Calculated properties

r2SCAN+rVV10 predicts that NaAg<sub>3</sub>ZrSe<sub>3</sub>S [R3m, no. 160] has a volume of 27 A^3/atom. r²SCAN predicts that CuAuSn<sub>8</sub> [C222, no. 21] has a volume of 25 A^3/atom. PET-OMat-S (machine-learned potential) gives Nb2V2C3 [C2/m] a volume of 12 A^3/atom. rev-vdW-DF2 predicts that AlB4P3Sb2 [R3m] has a volume of 16 A^3/atom. PBEsol gives Pd<sub>5</sub>Pt<sub>3</sub>Zn<sub>3</sub> [Cm, no. 8] a volume of 14 A^3/atom. PBEsol predicts that Fe<sub>4</sub>Sb<sub>4</sub>SeS<sub>3</sub> [P1, no. 1] has a volume of 16 A^3/atom. SCAN predicts that CuCdHgAlSe<sub>4</sub> [I-4, no. 82] has a volume of 25 A^3/atom. PBEsol gives Zr<sub>3</sub>RhN [Cmcm, no. 63] a volume of 16 A^3/atom. SevenNet-l3i5 (machine-learned potential) predicts that TiVAl<sub>2</sub> [P4/mmm, no. 123] has a volume of 15 A^3/atom. r²SCAN predicts that Ti2TaNbCo4Al4 [Cm] has a volume of 14 A^3/atom. PBE0 predicts that nadorite (PbSbO<sub>2</sub>Cl) has a volume of 19 A^3/atom. Measurements on it find a volume of 18.69 Å³/atom (diffraction). PBEsol gives InAl<sub>3</sub>P<sub>3</sub>Sb [Pm, no. 6] a volume of 24 A^3/atom. MACE-MPA-0 (machine-learned potential) gives LiHg<sub>2</sub>InS<sub>4</sub> [Pmn2<sub>1</sub>, no. 31] a volume of 25 A^3/atom. PET-OMat-S (machine-learned potential) gives VGeO<sub>4</sub> [I4<sub>1</sub>md, no. 109] a volume of 10 A^3/atom. r²SCAN predicts that Ga<sub>4</sub>Al<sub>2</sub>PBi<sub>2</sub>Sb<sub>3</sub> [P1, no. 1] has a volume of 28 A^3/atom. r²SCAN predicts that ScCu<sub>2</sub>Al<sub>3</sub> [P6/mmm, no. 191] has a volume of 16 A^3/atom. r²SCAN predicts that NbRh [P2/m, no. 10] has a volume of 16 A^3/atom. Experimentally, NbRh (P4/mmm) has a volume of 15.38 Å³/atom (diffraction). r²SCAN gives Ta<sub>2</sub>RuPdSn<sub>2</sub> [I-42d, no. 122] a volume of 20 A^3/atom. PBEsol gives ZrAgZn<sub>2</sub> [Cmcm, no. 63] a volume of 17 A^3/atom. r²SCAN gives LaYSc<sub>2</sub>O<sub>8</sub> [Cm, no. 8] a volume of 12 A^3/atom. PBEsol predicts that Nb<sub>10</sub>MoWSn<sub>4</sub> [I-42m, no. 121] has a volume of 18 A^3/atom. r²SCAN predicts that CaPtIn6 [P4/mmm] has a volume of 25 A^3/atom. BEEF-vdW predicts that YAgS<sub>2</sub> [P-42<sub>1</sub>m, no. 113] has a volume of 22 A^3/atom. r2SCAN+D3(BJ) predicts that BaPb<sub>3</sub>O<sub>4</sub> [Pm, no. 6] has a volume of 19 A^3/atom. PET-MAD-S 1.6 (machine-learned potential) predicts that Mg<sub>3</sub>Ge<sub>2</sub> [P4<sub>3</sub>2<sub>1</sub>2, no. 96] has a volume of 20 A^3/atom. MACE-MPA-0 (machine-learned potential) predicts that Pb<sub>8</sub>Sn<sub>2</sub>Se<sub>3</sub>S<sub>3</sub>Te<sub>4</sub> [Amm2, no. 38] has a volume of 31 A^3/atom. PBEsol gives Zn2PSb3 [Cmc21] a volume of 27 A^3/atom. r²SCAN gives Rh<sub>2</sub>NiPtGe<sub>2</sub> [P-4m2, no. 115] a volume of 15 A^3/atom. HSE06 gives NaSO<sub>4</sub> [P-1, no. 2] a volume of 13 A^3/atom. When it is measured, the volume is 12.66 Å³/atom (150 K, diffraction). PET-OMat-S (machine-learned potential) predicts that Cu<sub>3</sub>SbTe<sub>3</sub>S [Cm, no. 8] has a volume of 26 A^3/atom. PBEsol gives ReCr<sub>5</sub> [P-1, no. 2] a volume of 12 A^3/atom. PBEsol predicts that Ni4Au2CuAgPb8 [C2/m] has a volume of 21 A^3/atom.